DFT results

We ran DFT (PBEsol) on WMo<sub>3</sub> intermetallic (space group P2/m, #10) (-1.2% uniaxial deformation along [001]) and found that its V/N is 15.4 Å3/atom.

When cobalt nickel titanium oxide (CoNiTi<sub>2</sub>O<sub>6</sub>) (space group R3, #146) is calculated with PET-OMat-S (machine-learned potential) (remark: not the ground state), the V/N is 10.5 Å3/atom.

When Sb<sub>4</sub>SeTe<sub>5</sub> (space group C2/m, #12) (-1% uniaxial deformation along [100]) is calculated with PW91, the V/N is 33.1 Å3/atom.

We ran DFT (PBE) on CoCu<sub>3</sub>Al<sub>8</sub> intermetallic (space group C2, #5) and found that its V/N is 14.6 Å3/atom.

We ran PET-MAD-S 1.6 (machine-learned potential) on In<sub>3</sub>AuSn intermetallic (space group Cm, #8) (+2.4% biaxial strain parallel to (001)) and found that its V/N is 25.1 Å3/atom.

When CO<sub>6</sub>Ti<sub>2</sub> (space group C222, #21) is calculated with DFT (PBE), the V/N is 15.4 Å3/atom.

We ran SevenNet-l3i5 (machine-learned potential) on Cs2Nb2I3Br3 (space group Amm2) and found that its V/N is 40.4 Å3/atom.

When Pt<sub>3</sub>Cu intermetallic (space group Pmmm, #47) is calculated with PET-MAD-S 1.6 (machine-learned potential), the V/N is 14.5 Å3/atom.

When BGaSbTi<sub>6</sub> (space group P-6, #174) is calculated with SevenNet-0 (machine-learned potential), the V/N is 16.1 Å3/atom.

When C<sub>2</sub>SiTi (space group R3m, #160) is calculated with PET-MAD-S 1.6+D3(BJ) (machine-learned potential), the V/N is 11.5 Å3/atom.

When Cd4SeTe3 (space group P-4m2) is calculated with MACE-MPA-0 (machine-learned potential), the V/N is 35.1 Å3/atom.

In the lab, Nb (Im-3m) shows a volume of 18.07 Å³/atom (diffraction). When Nb (space group Fm-3m, #225) is calculated with GFN1-xTB (tight binding), the V/N is 19.2 Å3/atom.